First-principles data

Calculations on hexagonal Y3ScB8 in P6/mmm with MACE-MPA-0 (machine-learned potential) yield an energy of formation of -0.62 eV per atom. With LDA, we obtain for tetragonal ordered PbSe0.125S0.375Te0.5 in I4/mmm (remark: doubtful: it includes the strain energy of another functional's geometry) an energy of formation of -0.45 eV per atom. Calculations on MoAlB MAB phase with vdW-DF (remark: doubtful: it includes the strain energy of another functional's geometry) yield an energy of formation of -0.37 eV per atom. In experiments on MoAlB (Cmcm), the formation enthalpy is -132 kJ/mol (layered orthorhombic MoAlB, ceramic, 298 K, thermal analysis and calorimetry with literature data for MoB and Al). Calculations on monoclinic VSnS4 in P2/m with LDA (remark: doubtful: it includes the strain energy of another functional's geometry) yield an energy of formation of -0.67 eV per atom. Calculations on tetragonal MnFePtCo in P4mm with GGA-PBE yield an energy of formation of -0.16 eV per atom. Calculations on trigonal ordered PtS0.5Se1.5 in P3m1 with LDA (remark: doubtful: it includes the strain energy of another functional's geometry) yield an energy of formation of -0.44 eV per atom. Calculations on triclinic ZrBr3Cl in P1 with LDA (remark: doubtful: it includes the strain energy of another functional's geometry) yield an energy of formation of -1.78 eV per atom. With GGA-PBEsol, we obtain for monoclinic SnSi5Ge6 in Cm an energy of formation of 0.04 eV per atom. With GGA-PBEsol, we obtain for hexagonal TiSiC2 in P63mc (remark: doubtful: it includes the strain energy of another functional's geometry) an energy of formation of -0.09 eV per atom. With MACE-MPA-0 (machine-learned potential), we obtain for rhombohedral CdSnP2 in R3m an energy of formation of -0.05 eV per atom. Measurements on CdSnP2 (I-42d) find a formation enthalpy of -89.8 kJ/mol, or -0.233 eV/atom. Calculations on monoclinic ordered Hf0.8Zr0.2Se2 in C2/m with r2SCAN+D3(BJ) yield an energy of formation of -1.57 eV per atom. With MACE-MPA-0 (machine-learned potential), we obtain for trigonal ScInGaN3 in P3m1 an energy of formation of -0.55 eV per atom. With GGA-PBEsol, we obtain for ZnRh2O4 in Fd-3m an energy of formation of -1.01 eV per atom. Calculations on orthorhombic YScAl2O6 in Imm2 with GGA-PBEsol yield an energy of formation of -3.32 eV per atom. With GGA-PBE, we obtain for Co3Cu in Pm-3m an energy of formation of 0.13 eV per atom. With MACE-MPA-0 (machine-learned potential), we obtain for orthorhombic HfTiNbN3 in Imm2 an energy of formation of -1.52 eV per atom. With GGA-PBE, we obtain for Sn9Pb3O16 in C222 (remark: doubtful: it includes the strain energy of another functional's geometry) an energy of formation of -1.07 eV per atom. Calculations on B1 ZnO with GGA-PBE yield an energy of formation of -1.27 eV per atom. When ZnO (zincite, P63mc) is measured, the formation enthalpy is -348.28 kJ/mol (298 K). With LDA, we obtain for Mn2V2O7 in C2/m an energy of formation of -2.24 eV per atom. Calculations on trigonal Al3SbAs2 in P3m1 with GGA-PBEsol (remark: doubtful: it includes the strain energy of another functional's geometry) yield an energy of formation of -0.29 eV per atom. With PET-OMAD-S (machine-learned potential), we obtain for HgP4 in P21/c an energy of formation of 0.04 eV per atom. Calculations on rhombohedral GaInO3 in R-3 with MACE-MPA-0+D3(BJ) (machine-learned potential) yield an energy of formation of -1.92 eV per atom. Calculations on monoclinic La4N3H2F in P2/m with GGA-PBE (remark: doubtful: it includes the strain energy of another functional's geometry) yield an energy of formation of -1.69 eV per atom. Calculations on monoclinic VWSi4 in C2/m with optB86b-vdW (remark: doubtful: it includes the strain energy of another functional's geometry) yield an energy of formation of -0.37 eV per atom.